DFT (LDA) predicts that Mg3Zn5O8 (Pm) has a theoretical smallest direct gap of 1.575 eV.
DFT (LDA) gives CO2 (No. 180) (at 6 gigapascals) a theoretical smallest direct gap of 6.611 eV.
DFT-PBE gives anatase-type ZrO2 ((001) biaxial strain, ε = +1%) a theoretical smallest direct gap of 3.845 eV. Experiment gives unstrained ZrO2 (monoclinic, P21/c) a smallest direct gap of 5.3 eV (electron energy loss spectroscopy).
DFT-PBE gives Mn2Ir2SnSi (No. 31) ((001) biaxial strain, ε = -1%) a net moment of 1.2 μB per atom.
revPBE predicts that Mn3CuZn4 (No. 229) has a density of states within about 0.4 eV of the Fermi level of 0.506 states/eV per atom and a largest spin moment on one atom of 3.302 μB.
DFT-PBEsol predicts that LuBiSc2O6 (P4/mmm) has a volume of 13 Å³ per atom.
DFT-r2SCAN predicts that IrPtGe2 (No. 31) ((001) biaxial strain, ε = +0.8%) has a longest distance from Ir to its first shell of neighbours of 3.104 Å and a strain normal to the (001) plane of -0.797 %.
r²SCAN+rVV10 gives ZrSSe (P3m1) a volume of 24 Å³ per atom.
DFT-PBE gives a two-dimensional crystal of Pt3SeS5 (under an in-plane biaxial strain of +0.75%) an energy relative to the unstrained cell of 1.275 meV/atom and a mean in-plane stress, positive in tension of 0.787 N/m.
PET-MAD-S 1.6 (machine-learned potential) predicts that CsSnBr2I (No. 38) has a volume of 42 Å³ per atom.
DFT-PBEsol predicts that TiNF (No. 216) (using the HfNF cell parameters) (remark: without LO-TO splitting) has a top optical phonon of 422 cm⁻¹.
PET-MAD-S 1.6 (machine-learned potential) gives Y3GaAs4 (No. 156) (at 8 gigapascals) a volume of 26 Å³ per atom.
DFT-PBEsol gives PtNi3Si4 (No. 65) (using the PtNi3Al4 cell parameters) a density of states within about 0.2 eV of the Fermi level of 0.367 states/eV per atom.
PBE+U gives SrInCrF6 (No. 163) an energy of formation of -3.2 eV per atom.
MACE-MPA-0 (machine-learned potential) gives Li2PbMgAsPO8 (No. 143) an energy of formation of -2.2 eV per atom.
DFT (LDA) gives In4P2AsSb (No. 111) a bulk modulus of 60 GPa.
DFT-PBEsol predicts that LiAuSe (No. 194) has a volume of 19 Å³ per atom.
vdW-DF-cx gives Na4RuIrO6 (C2) a largest spin moment on one atom of 1.437 μB.
rVV10 gives ZnO (No. 123) ((001) biaxial strain, ε = -1.2%) a theoretical band gap of 0.0 eV. When unstrained ZnO (hexagonal) is measured, the band gap is 3.3 eV (4 K, direct).
MACE-MPA-0+D3(BJ) (machine-learned potential) predicts that BiSb3SeTe5 (No. 160) has a shear modulus (Hill average) of 18.11 GPa, a Young's modulus (Hill average) of 46.73 GPa, an elastic constant C11 of 69.56 GPa, an elastic constant C12 of 23.10 GPa, an elastic constant C13 of 28.21 GPa and an elastic constant C33 of 42.72 GPa.
vdW-DF-cx predicts that CuMnO2 (No. 2) ((100) biaxial strain, ε = +2.4%) has a volume of 11 Å³ per atom. In experiments on unstrained CuMnO2 (C2/m), the volume is 11.38 Å³/atom (diffraction).
PBE+D3 predicts that NaAlS2 (No. 141) (remark: doubtful) has a lowest optical phonon at the zone centre (negative if imaginary) of -193.7 cm⁻¹.
GW (G0W0@PBE) gives Ba2SrTeO6 (No. 148) a theoretical band gap of 5.6 eV.
DFT-PBE predicts that YMg3Si2 (No. 191) (at 1.5 gigapascals) has a volume of 20 Å³ per atom.
DFT (LDA) predicts that WCuAl4 (No. 67) has a density of states within about 0.4 eV of the Fermi level of 0.516 states/eV per atom.
PBEsol+D3(BJ) gives InAgSe (No. 123) (at 15 gigapascals) a volume of 21 Å³ per atom.
DFT-PBEsol gives CdHgSSe (No. 156) ((0001) biaxial strain, ε = -3%) (remark: without LO-TO splitting) a top optical phonon of 268 cm⁻¹.
PET-OMAD-S (machine-learned potential) gives hcp Re (P63/mmc) (at 5 GPa) a volume of 14 Å³ per atom. In the lab, Re (P63/mmc) at ambient pressure shows a volume of 14.71 Å³/atom (diffraction).
HSE03 gives Hg2SSe (No. 8) ((001) biaxial strain, ε = -1.2%) a theoretical band gap of 0.0 eV.
DFT-PBEsol gives Fe7CoNi6 (P4/mmm) (+2.4% uniaxial strain along [001]) a net moment of 1.6 μB per atom.
SevenNet-0 (machine-learned potential) gives TaWCN (No. 160) a volume of 11 Å³ per atom.
PET-OMat-S (machine-learned potential) gives TaNbC2 (No. 123) ((110) biaxial strain, ε = -1%) a volume of 11 Å³ per atom.